DFT results

ZnSc2CrO6 (space group P21/c)
functional: r²SCAN+U
calculated minimum direct band gap: 0.95 eV

Fr₂SbH (space group Cmcm)
functional: HSE06
calculated minimum direct band gap: 0.98 eV

MgNiFeRuO₆ (space group R3)
functional: HSE06
calculated minimum direct band gap: 2.29 eV

Zn₂ScAlSeS₄ (space group R3m)
functional: HSE06
calculated minimum direct band gap: 2.24 eV
calculated band gap with SOC: 1.95 eV

Cs₂SbCl₆ (space group I4₁/amd)
functional: HSEsol
calculated minimum direct band gap: 0.93 eV
calculated band gap with SOC: 0.88 eV
mass density: 3.49 g/cm³
E_hull (compound itself excluded from the hull): -11 meV atom⁻¹

calcium scandate (space group Cmcm)
functional: HSE06
calculated minimum direct band gap: 4.69 eV

LuBiMn₂Si₂O₁₀ (space group C2)
functional: HSE06
calculated minimum direct band gap: 3.95 eV
calculated band gap with SOC: 3.78 eV
mass density: 6.38 g/cm³
E_hull (compound itself excluded from the hull): 36 meV atom⁻¹

Ag₃RuCl₆ (space group R3)
functional: r²SCAN+rVV10
calculated minimum direct band gap: 0.50 eV

LaAlO3 (space group P21/m)
functional: r²SCAN
calculated minimum direct band gap: 4.79 eV
expt.: LaAlO3 (R-3c): band gap = 5.6 eV (single crystal, optical measurement)

Rb₇Li₅Cd₃Mn₂Fe₂Se₁₄ (space group F222)
functional: HSE06
calculated minimum direct band gap: 2.32 eV

cuprous ferrite (space group P4₁2₁2)
functional: HSE06
calculated minimum direct band gap: 3.01 eV
mass density: 4.58 g/cm³
E_hull (compound itself excluded from the hull): 84 meV atom⁻¹
expt.: CuFeO2 (delafossite, R-3m): density = 5.503 g/cm³ (calculated from lattice constants, X-ray cell)

Bi₃OS₂I₃ (space group P31m)
functional: HSE06
calculated minimum direct band gap: 2.45 eV
calculated band gap with SOC: 1.44 eV